DFT results

formula; space group; case; functional; remark; result; measured
O2S; P1, No. 1; at 1 GPa; rVV10; -; lowest optical phonon frequency at Γ (imaginary shown as negative) 64.41 cm-1; -
half-Heusler BiRhTi; -; -; DFT-HSE06; -; lowest optical phonon frequency at Γ (imaginary shown as negative) 185.0 cm-1; -
ZrCo2P2; P-3m1; +3% uniaxial strain along [11-20]; MACE-MPA-0 (machine-learned potential); -; lowest optical phonon frequency at Γ (imaginary shown as negative) 138.2 cm-1; -
YPdAuAg; I-4m2; -; PET-MAD-S 1.6 (machine-learned potential); -; lowest optical phonon frequency at Γ (imaginary shown as negative) 95.19 cm-1; -
PdTa; P4/nmm, No. 129; +1.6% uniaxial strain parallel to [100]; DFT-HSE06; -; lowest optical phonon frequency at Γ (imaginary shown as negative) 136.4 cm-1; -
Mg2CdO3; P-6m2; -; DFT-PBEsol; -; lowest optical phonon frequency at Γ (imaginary shown as negative) 72.45 cm-1; -
ClIO2Tl2; Pmm2, No. 25; (001) plane strained biaxially by +3.6%, remaining dimensions unchanged; r2SCAN+D3(BJ); -; lowest optical phonon frequency at Γ (imaginary shown as negative) 26.88 cm-1; -
Ga3LaSc2; P4/mmm, No. 123; -0.8% biaxial strain parallel to (001); DFT-HSE06; -; lowest optical phonon frequency at Γ (imaginary shown as negative) 78.24 cm-1; -
NaScSe2; R3m, No. 160; -; DFT-r2SCAN; -; "lowest optical phonon frequency at Γ (imaginary shown as negative) 80.14 cm-1; direction-averaged optical dielectric constant 5.692; long-wavelength refractive index n_∞ averaged over polarisation directions 2.386; optical birefringence (extraordinary minus ordinary) -0.506"; -
CoMo4Nb; Cmmm, No. 65; lattice parameters set to NbWMo4 values; SevenNet-l3i5 (machine-learned potential); -; lowest optical phonon frequency at Γ (imaginary shown as negative) 96.10 cm-1; -
Cu2InTa; Fm-3m, No. 225; (110) plane strained biaxially by +3%, remaining dimensions unchanged; PET-OMat-S (machine-learned potential); -; lowest optical phonon frequency at Γ (imaginary shown as negative) 109.8 cm-1; -
rhombohedral perovskite AlLaO3; -; -; DFT-PBEsol; -; "lowest optical phonon frequency at Γ (imaginary shown as negative) 28.00 cm-1; direction-averaged optical dielectric constant 4.781; long-wavelength refractive index n_∞ averaged over polarisation directions 2.187; optical birefringence (extraordinary minus ordinary) -0.018"; electronic permittivity = 4.51 (perovskite, single crystal, FTIR reflectivity with factorized TO-LO fit), refractive index = 2 (single crystal, at 611 nm)
EuSi2; P6/mmm, No. 191; -; DFT-PBEsol; "not the ground state; doubtful: differences from other cells or methods may come from unequal k-meshes, smearings or other settings"; lowest optical phonon frequency at Γ (imaginary shown as negative) 77.47 cm-1; -
Hf2PtV3; R-3m, No. 166; +1.5% uniaxial strain parallel to [0001]; DFT-r2SCAN; -; lowest optical phonon frequency at Γ (imaginary shown as negative) 108.2 cm-1; -
Al5Ge; Cmmm, No. 65; -; SG4; -; lowest optical phonon frequency at Γ (imaginary shown as negative) 68.47 cm-1; -
CrNb4; R-3m, No. 166; -; MACE-MPA-0 (machine-learned potential); -; lowest optical phonon frequency at Γ (imaginary shown as negative) 149.4 cm-1; -
BeHg4S3Te2; R3m, No. 160; -; SevenNet-l3i5 (machine-learned potential); -; lowest optical phonon frequency at Γ (imaginary shown as negative) -77.72 cm-1; -
CrFeMn2Ta2; C2/m, No. 12; -; MACE-MPA-0 (machine-learned potential); -; lowest optical phonon frequency at Γ (imaginary shown as negative) 105.5 cm-1; -
Mo2Pb3Sb; Fmm2, No. 42; lattice parameters set to Mo2Sn3Sb values; PET-OMat-S (machine-learned potential); -; lowest optical phonon frequency at Γ (imaginary shown as negative) 68.60 cm-1; -
Al3La2Zn; R-3m, No. 166; -; DFT (LDA); -; lowest optical phonon frequency at Γ (imaginary shown as negative) 108.6 cm-1; -
A7 Sb; -; -; DFT-PBEsol; -; lowest optical phonon frequency at Γ (imaginary shown as negative) 94.77 cm-1; -
Ni5V; C2/m, No. 12; -; PET-OMat-S (machine-learned potential); -; lowest optical phonon frequency at Γ (imaginary shown as negative) 172.2 cm-1; -
stannite Ag2SnTe4Zn; -; -; DFT-r2SCAN; -; lowest optical phonon frequency at Γ (imaginary shown as negative) 33.83 cm-1; -
ZrCo2Sb2; I4/mmm; -; DFT-PBEsol; -; lowest optical phonon frequency at Γ (imaginary shown as negative) 76.16 cm-1; -
Co4NiPd3Si4; I-42m, No. 121; -; PET-OMat-S (machine-learned potential); -; lowest optical phonon frequency at Γ (imaginary shown as negative) -53.04 cm-1; -
CdSe5Zn4; R3m, No. 160; -; DFT-HSE06; -; lowest optical phonon frequency at Γ (imaginary shown as negative) 32.19 cm-1; -
Ni3Rh; Pm-3m, No. 221; -; DFT-HSE06; -; lowest optical phonon frequency at Γ (imaginary shown as negative) 208.7 cm-1; -
AsGeNb; I4mm, No. 107; -; DFT-PBEsol; -; lowest optical phonon frequency at Γ (imaginary shown as negative) 164.3 cm-1; -
MoN2Zn; P63/mmc, No. 194; -; PET-MAD-S 1.6+D3(BJ) (machine-learned potential); -; lowest optical phonon frequency at Γ (imaginary shown as negative) 77.91 cm-1; -
AuPdScSn; F-43m, No. 216; -; DFT-PBEsol; -; lowest optical phonon frequency at Γ (imaginary shown as negative) 70.80 cm-1; -
O4Pb2Si; I4/mmm, No. 139; -; HISS; -; lowest optical phonon frequency at Γ (imaginary shown as negative) -108.8 cm-1; -
akimotoite (MgO3Si); -; [1-100] axis strained by +1.5%, remaining dimensions unchanged; DFT-r2SCAN; -; "lowest optical phonon frequency at Γ (imaginary shown as negative) 282.6 cm-1; direction-averaged optical dielectric constant 3.010; long-wavelength refractive index n_∞ averaged over polarisation directions 1.735"; "unstrained MgO3Si (Pbca): electronic permittivity = 2.69 (along b, 60 K, polarised infrared reflectance); unstrained MgO3Si (clinoenstatite): refractive index = 1.66 (at 589 nm, single listed index)"